First-principles data

G0W0+BSE predicts that LiAs3O8 (C2/m) (-1.5% isotropic strain within the (001) plane) has a lowest direct exciton binding energy of 0.670 eV, an optical gap (lowest bright exciton) of 4.183 eV and a refractive index n at 589 nm with electron-hole interaction of 1.809.
DFT (LDA) predicts that rutile tantalum dioxide (P4_2/mnm) has an electronic density of states near the Fermi level (within about 0.2 eV) of 0.403 states/eV per atom.
DFT (r2SCAN) gives NbV2Pb6 (C222) a ΔEf of 0.36 eV atom⁻¹.
TASK gives Al3Mo2Cu (P4/mmm) a calculated bandgap of 0.00 eV.
DSH predicts that InGa5Al2As8 (C2) has a calculated min. direct gap of 1.642 eV.
DFT (PBEsol) gives K6ZnCdH10 (I-42m) (+1% biaxial strain in the (001) plane) a volume per atom of 17.8 Å³/atom.
DFT (r2SCAN) predicts that dhcp Al (P63/mmc) (+0.75% biaxial strain in the (0001) plane) has a volume per atom of 16.1 Å³/atom. Experiment gives unstrained Al (Fm-3m) a volume of 16.41 Å³/atom (diffraction).
DFT (LDA) gives Zr2Cu3AgGe4 (C222) (in the unit cell of Zr2Cu3AgSi4) an electronic density of states near the Fermi level (within about 0.2 eV) of 0.284 states/eV per atom.
PET-OMAD-S (machine-learned potential) predicts that Hf3Pt4 (I4/mmm) (remark: without LO-TO splitting) has a highest Γ-point phonon frequency of 160 cm^-1.
B3PW91 predicts that CdGa4Se7 (C2/c) has a calculated min. direct gap of 1.281 eV.
PET-OMat-S (machine-learned potential) predicts that Mn2RuAuSb2 (P-4m2) (+1% [110] uniaxial strain) has a strain energy of 0.416 meV/atom and a uniaxial stress (tension positive) of 0.662 GPa.
DFT (r2SCAN) gives NiAu4Cu3 (Pmmm) a ΔEf of -0.01 eV atom⁻¹.
hybrid DFT (HSE06) gives La2ZnPtO6 (C2/m) (remark: doubtful: it includes the strain energy of another functional's geometry) a ΔEf of -2.34 eV atom⁻¹.
MS2 predicts that Ag3Cu2F7 (I4/mmm) (P = 16 GPa) has an electronic density of states near the Fermi level (within about 0.4 eV) of 0.277 states/eV per atom.
HISS predicts that VSn4S6Se4 (P3m1) (remark: doubtful: the k-mesh, or the interpolation on it, may be too coarse) has a magnetization M of 0.09 Bohr magnetons per atom.
DFT (PBEsol) gives Pb8Te3SeH8 (C2/m) a density of 9.120 g/cc, a mean nearest-neighbor separation of 2.533 Å, a lattice parameter a of 11.41 Å, a unit cell dimension b of 11.36 Å, a unit cell dimension c of 6.616 Å and a lattice angle β of the conventional cell of 115.4 deg.
HSE06+D3 gives xenon (P6_3/mmc) a me* of 0.45 m_0.
hybrid DFT (HSE06) gives HgZn4S2Se3 (R3m) (-2.4% biaxial strain in the (10-10) plane) a calculated min. direct gap of 1.866 eV, a strain energy of 9.625 meV/atom and a half-trace of the in-plane stress tensor (compression negative) of -2.740 GPa.
HSE12 gives AgCuZnSnSe4 (C2) (I-4 configuration) a calculated bandgap of 1.23 eV. In experiments on AgCuZnSnSe4 (alloy, I-4), the band gap is 1.12 eV (film).
DFT (r2SCAN) gives an ultrathin sheet of copper(II) chloride (uniaxial ΔL/L0 = +2.4% along the in-plane direction orthogonal to a shortest lattice vector) a CBM depth below vacuum of 6.28 eV.
hybrid DFT (HSE06) gives Sc2PSb (P6_3/mmc) (in the unit cell of Sc2PBi) a bulk modulus B of 76 GPa.
DFT (LDA) predicts that C5H4F2OS2 (C2/c) (+0.5% isotropic strain within the (100) plane) has a calculated bandgap of 3.30 eV.
TM predicts that higher manganese silicide Mn4Si7 (+0.8% [001] uniaxial strain) (remark: doubtful: the cell isn't fully relaxed) has a volume per atom of 11.6 Å³/atom. Experiment gives unstrained Mn4Si7 (P-4c2) a volume of 12.16 Å³/atom (diffraction).
DFT (r2SCAN) predicts that Mg2Cd3S4Se (Imm2) has a ΔEf of -1.11 eV atom⁻¹.